At the PBEsol level, Hf3FeCo2 (P-3m1, trigonal) shows a lattice parameter a of 4.413 Å, a cell parameter along the c axis of 10.80 Å, a density of 12.93 g/cm^3 and a mean nearest-neighbor separation of 2.693 Å.
According to MACE-MPA-0 (machine-learned potential), Hf2Ta5 (I4/mmm, tetragonal) has a V/N of 19.4 Å3/atom.
At the PBEsol level, ZnAl2B6 (P6/mmm, hexagonal) (P6/mmm ordering, 50% unlike pairs) shows a V/N of 8.6 Å3/atom.
According to HSE06, CuZn2AlTe4 (C2) has a V/N of 28.2 Å3/atom.
At the LDA level, Hf2VIn (P4/mmm, tetragonal) shows a power reflection coefficient at 589 nm of 54.23 %, a 589 nm refractive index of 4.452, an extinction coefficient k at 589 nm of 3.030, a 193 nm refractive index of 1.155 and an extinction coefficient k at 193 nm of 2.040.
According to r2SCAN, Zn3S2Se (P63mc, hexagonal) (P = 2 GPa) has a lattice parameter a of 3.835 Å, a cell parameter along the c axis of 18.92 Å, a density of 4.675 g/cm^3 and a mean nearest-neighbor separation of 2.332 Å.
According to LDA, C14H12N2O4 (P-1, triclinic) (P = 1.5 GPa) (remark: doubtful: it relaxed to a cell whose proportions differ from the given one's by over 8%) has an orientationally averaged effective hole mass (harmonic average) of 4.342 m_0.
According to r2SCAN, Mg2Zn5STe6 (Cm, monoclinic) has a V/N of 28.5 Å3/atom.
According to HSE06, HgRhF6 (R-3) has a maximum local spin moment of 0.689 μB.
According to PBE+U, Na4Mn3ZnF12 (Im-3m, cubic) has a lattice parameter a of 8.329 Å.
According to HSEsol, Fe2SiGe (P21) has a maximum local spin moment of 2.294 μB.
According to r2SCAN, NbPdSi (Pnma) (+1% biaxial strain in the (001) plane) has a N(E) within ~0.4 eV of EF of 0.526 states/eV per atom, a strain energy of 2.988 meV atom⁻¹ and a mean in-plane normal stress in the tension-positive convention of 3.200 GPa.
According to r2SCAN, KScSiSe2S2 (P21, monoclinic) has an orientationally averaged effective hole mass (harmonic average) of 1.338 m_0.
According to r2SCAN, MnIr4CuAl2 (P4/mmm, tetragonal) (using the MnIr4CuGa2 cell parameters) has a mean nearest-neighbor separation of 2.599 Å and a mean bond length between the Al site and its 8 nearest neighbours of 2.604 Å.
At the r2SCAN level, ScCuOSe (R-3m, rhombohedral) (using the ScCuOS cell parameters) shows a calculated band gap of 1.11 eV.
At the PBEsol level, LaRuMnSi2 (I-4m2, tetragonal) shows a lowest q = 0 optical phonon frequency ν_opt (minus sign if imaginary) of 143.2 cm⁻¹.
According to HSE06, CaMg5Se6 (C2/m, monoclinic) has a calculated band gap of 3.03 eV.
At the LDA level, C4H5N3O5 (P-1, triclinic) (P = 1 GPa) (remark: doubtful) shows an orientationally averaged effective hole mass (harmonic average) of 3.207 m_0.
At the HSE06 level, CsRbAgBi (P21/m, monoclinic) shows a V/N of 42.8 Å3/atom.
In the lab, unstrained Cr3C2 (Pnma) shows a volume of 9.02 Å³/atom (diffraction). At the OFR2 level, Cr3C2 (trichromium dicarbide) (P4/mbm, tetragonal) ((110)-plane biaxial strain: +1%) shows a V/N of 8.4 Å3/atom.
According to PBEsol, K5AuBi2 (R-3m, rhombohedral) has a V/N of 37.7 Å3/atom.
According to HSE12s, Cd3SbBr3 (Pm-3m, cubic) ((111)-plane biaxial strain: -3.6%) has a N(E) within ~0.2 eV of EF of 0.077 states/eV per atom.
According to PBEsol, RuCuAl3 (I4mm, tetragonal) (shear strain of +6.75% between the [110] and [001] directions) has a N(E) within ~0.2 eV of EF of 0.284 states/eV per atom, a strain energy of 20.68 meV atom⁻¹ and a shearing stress of 7.373 GPa.
At the rSCAN level, SbSeBr (antimony selenide bromide) (P3m1, trigonal) (P3m1 ordering, 25% unlike pairs) (remark: doubtful: it includes the strain energy of another functional's geometry) shows a heat of formation of -0.34 eV/atom.
According to PBEsol, Ta5Mo (Cmmm) (at 16 GPa) has a N(E) within ~0.2 eV of EF of 1.036 states/eV per atom.
According to PBEsol+DMFT, Ag2TlFeS4 (I-4, tetragonal) (using the Ag2TlInS4 cell parameters) has a largest lasting magnetic moment of any d shell in the paramagnetic regime of 3.374 μB and a maximum instantaneous local moment of a d shell of 3.468 μB.
At the r2SCAN level, LiNbO3-type zinc metagermanate (R3c, rhombohedral) shows a calculated direct band gap of 2.376 eV.
At the r2SCAN+D3(BJ) level, C6H3Cl3 (C2/c, monoclinic) (P = 4 GPa) shows a V/N of 11.8 Å3/atom.
At the SevenNet-l3i5 (machine-learned potential) level, BaRuPtO6 (P312) shows a V/N of 15.5 Å3/atom.
At the LDA level, SnGe (P-6m2) shows a N(E) within ~0.2 eV of EF of 0.056 states/eV per atom.
At the r2SCAN level, Sr3PbH2 (Cmcm, orthorhombic) shows a calculated band gap of 0.40 eV.
At the MACE-MPA-0 (machine-learned potential) level, MoMnNi2 (I4/mmm, tetragonal) shows a bulk modulus of 183 GPa.